Computed values

TPSS predicts that Se1 Te1 Zr1 (#24) has a calculated band gap of 1.22 eV.
PBE0 gives F4 Ge1 Ni1 (#15) a calculated band gap of 5.37 eV.
DFT-HSE06 gives Ge6 Mn6 Zr1 (#191) (spins 120° order) a calculated band gap of 0.00 eV.
rev-vdW-DF2 predicts that Al6Te7Se (Pm) has a calculated band gap of 0.00 eV.
DFT-HSE06 predicts that chrome carbide (#63) (+2% biaxial strain in the (001) plane) has a calculated band gap of 0.00 eV. When unstrained Cr3C2 (Pnma) is measured, the band gap is 0 eV (metallic, no gap).
r2SCAN+SOC predicts that Sc5GeSeS4 (C2/m) (+1.2% biaxial strain in the (010) plane) has a calculated band gap of 0.00 eV.
DFT-HSE06 predicts that Bi2 Cs3 Rb3 (#156) (+0.8% biaxial strain in the (0001) plane) has a calculated band gap of 0.27 eV.
RS-DDH gives zinc peroxide (#205) (+3% uniaxial strain along [111], other dimensions held) (remark: doubtful: the k-points may have missed a band edge, or a crossing of bands) a calculated band gap of 5.02 eV. When ZnO2 (Pa-3) is measured, the band gap is 4.6 eV (nanostructure, optical absorption).
HSE06+D3 gives Al1 In1 S3 (#160) (remark: doubtful: two programs disagree under rev-vdW-DF2) a calculated band gap of 2.81 eV.
PBE0-1/3 gives Ag1 F5 Mg2 (#63) a calculated band gap of 6.05 eV.
DFT-HSE06 gives Al4 As7 Ga1 In3 Sb1 (#6) (+3.6% biaxial strain in the (100) plane, other dimensions held) a calculated band gap of 0.52 eV.
DFT-HSE06 gives Na2 Se4 Sn1 Zn1 (#121) a calculated band gap of 2.42 eV.
DFT (LDA) gives Hg2 Li1 Se4 Tl1 (#121) (on the lattice of LiHg2TlS4) a calculated band gap of 0.16 eV.
TPSSh predicts that chromium selenide bromide (#12) (on the lattice of CrTeBr) has a calculated band gap of 1.63 eV.
BEEF-vdW gives La2RhIn4Ge2 (I4/mmm) (on the lattice of La2RhAl4Ge2) a calculated band gap of 0.00 eV.
MN15-L gives Al4 Ca1 Pd2 Si2 Sr1 (#5) (+2.4% biaxial strain in the (100) plane) a calculated band gap of 0.00 eV.